r²SCAN with independent particles and r²SCAN's gap, at long wavelengths run on Bi12GeO20 (space group I23), on the r2SCAN structure finished: refractive index = 2.42, birefringence = 0.000; vs experimental value: refractive index = 2.54 (single crystal, at 660 nm)
GGA-PBEsol run on cubic NdB6 (space group Pm-3m, no. 221) finished: bulk elastic modulus = 181 GPa; vs experimental value: bulk modulus = 205 GPa (200 K, from elastic constants)
r²SCAN run on orthorhombic Ba2SmInTe5 (space group Cmc21, no. 36) finished: mean atomic volume = 37.6 A^3/atom; vs experimental value: volume = 35.76 Å³/atom (153 K, diffraction)
PBE0 run on rock-salt AgBr (space group Fm-3m, no. 225) finished: isotropic shear modulus = 9.51 GPa, isotropic Young's modulus = 26.4 GPa, isotropic Poisson ratio ν = 0.388, elastic tensor component C11 = 55.1 GPa, elastic tensor component C12 = 31.6 GPa, elastic tensor component C13 = 31.6 GPa; vs experimental value: shear modulus = 8.8 GPa, Young's modulus = 25.3 GPa, Poisson's ratio = 0.399, C11 = 56.1 GPa (300 K), C12 = 33 GPa (single crystal, 293 K, ultrasonic)
LAK run on C14 ScFe2 (space group P63/mmc) finished: lattice constant a = 5.118 Å, lattice constant c = 8.404 Å; vs experimental value: a = 4.953, c = 8.093 Å (C14 MgZn2 type, polycrystal, X-ray diffraction)
GGA-PBE run on fluorite-type HgF2 finished: lattice constant a = 5.647 Å; vs experimental value: a = 5.54 Å (fluorite type)
HSE run on gamma-CsPbI3 (space group Pnma, no. 62) finished: calculated band gap = 2.34 eV
r²SCAN run on cubic SiP2O7 (space group Pa-3, no. 205) finished: maximum phonon frequency at Γ with the non-analytical term correction = 1362 cm-1
r²SCAN with independent particles and G0W0's gap, at 589 nm run on cubic BaF2 (space group Fm-3m, no. 225), r2SCAN-optimized structure finished: refractive index = 1.47, birefringence = 0.000; vs experimental value: refractive index = 1.475 (at 589 nm, 298 K)
HSE06+D3 run on rhombohedral Sb2Te3 (space group R-3m, no. 166) finished: mean atomic volume = 30.4 A^3/atom; vs experimental value: volume = 31.24 Å³/atom (diffraction)
RPA run on filled skutterudite LaRu4P12, r2SCAN-optimized structure finished: bulk elastic modulus = 177 GPa; vs experimental value: bulk modulus = 170 GPa (synchrotron powder XRD in diamond anvil cell to 10 GPa)
AM05 run on alpha-SnSe finished: mean atomic volume = 26.3 A^3/atom; vs experimental value: SnSe (Fm-3m): volume = 27.27 Å³/atom (diffraction)
BEEF-vdW, Reuss's bound, as under hydrostatic pressure run on portlandite Ca(OH)2 finished: bulk elastic modulus = 17 GPa; vs experimental value: bulk modulus = 33 GPa
PBE0 run on CdSb-type ZnSb finished: lattice constant a = 6.209 Å, unit cell dimension b = 7.772 Å, lattice constant c = 8.162 Å; vs experimental value: a = 6.218, b = 7.741, c = 8.115 Å (diffraction, on the paper's own axes)
r²SCAN+D4 run on tetragonal PbO (space group P4/nmm, no. 129) finished: mean atomic volume = 20.3 A^3/atom; vs experimental value: volume = 19.63 Å³/atom (78 K, diffraction)
r²SCAN+D3 run on Ca3Al2Si3O12 garnet finished: mean atomic volume = 10.3 A^3/atom; vs experimental value: volume = 10.38 Å³/atom (diffraction)
PBE+D3 run on hexagonal La2O2S finished: formation energy = -3.24 eV atom⁻¹; vs experimental value: formation enthalpy = -1724 kJ/mol, or -3.573 eV/atom (powder, average of compiled experimental values)
HSE06+D3 run on CsDyCdSe3 (space group Cmcm) finished: lattice constant a = 4.186 Å, unit cell dimension b = 15.535 Å, lattice constant c = 10.933 Å; vs experimental value: a = 4.242, b = 15.827, c = 11.083 Å (153 K, diffraction, on the paper's own axes)
TASK run on monoclinic Rb2Zn3(SeO3)4 (space group P21/c, no. 14), r2SCAN-optimized structure finished: calculated minimum direct energy gap = 5.41 eV
HSE06+D3 run on rhombohedral YFe3 (space group R-3m, no. 166) finished: magnetization M = 1.80 μ_B/atom; vs experimental value: net moment = 1.33 μB/atom (at 2 K, by SQUID magnetometry, on a polycrystal)
revTPSS run on Heusler Ni2HfAl (space group Fm-3m) finished: magnetization M = 0.00 μ_B/atom
AM05 run on tetragonal La2O2Te (space group I4/mmm, no. 139) finished: lattice constant a = 4.089 Å, lattice constant c = 12.996 Å; vs experimental value: a = 4.12, c = 13.1 Å (tetragonal)
vdW-DF-cx run on orthorhombic In4Se3 (space group Pnnm, no. 58) finished: formation energy = -0.41 eV atom⁻¹
MS2 run on orthorhombic Li2GeO3 (space group Cmc21, no. 36) finished: isotropic shear modulus = 43.8 GPa, isotropic Young's modulus = 111 GPa, isotropic Poisson ratio ν = 0.262, elastic tensor component C11 = 136 GPa, elastic tensor component C12 = 49.8 GPa, elastic tensor component C13 = 51.2 GPa
HSEsol run on triclinic Pb2V2O5(SeO3)2 (space group P-1, no. 2) finished: formation energy = -1.62 eV atom⁻¹
rev-vdW-DF2 run on Fe3Si (space group Fm-3m) finished: isotropic shear modulus = 102 GPa, isotropic Young's modulus = 266 GPa, isotropic Poisson ratio ν = 0.304, elastic tensor component C11 = 304 GPa, elastic tensor component C12 = 187 GPa, elastic tensor component C13 = 187 GPa; vs experimental value: shear modulus = 88 GPa (experimental value quoted from Rausch and Kayser), Young's modulus = 228 GPa (experimental value quoted from Rausch and Kayser), C11 = 232 GPa (single crystal, 293 K, ultrasonic), C12 = 156 GPa (single crystal, 293 K, ultrasonic)
SCAN run on Mn5Si3O12 garnet finished: Mn spin moment = 4.37 μB
r²SCANh run on hexagonal Na2O2 (space group P-62m, no. 189) finished: formation energy = -1.19 eV atom⁻¹; vs experimental value: formation enthalpy = -513.2 kJ/mol (hexagonal, 298 K)
revPBE run on MgTa2O6 (space group P42/mnm) (remark: of the electrons alone, at long wavelengths) finished: refractive index = 2.25, birefringence = 0.0982; vs experimental value: refractive index = 2.07 (in the basal plane, direct focusing in a polarizing microscope)
r²SCAN+rVV10 with independent particles and HSE06's gap run on α-GeS, structure from r2SCAN with the rVV10 vdW correction finished: optical dielectric constant = 10.3; vs experimental value: electronic permittivity = 14.8 (along c)
r²SCAN+D4 run on dwornikite (NiSO4·H2O) finished: formation energy = -1.36 eV atom⁻¹
revPBE run on CaC2-type LaC2 finished: lattice constant a = 3.981 Å, lattice constant c = 6.599 Å; vs experimental value: a = 3.92, c = 6.55 Å (C11, CaC2 type)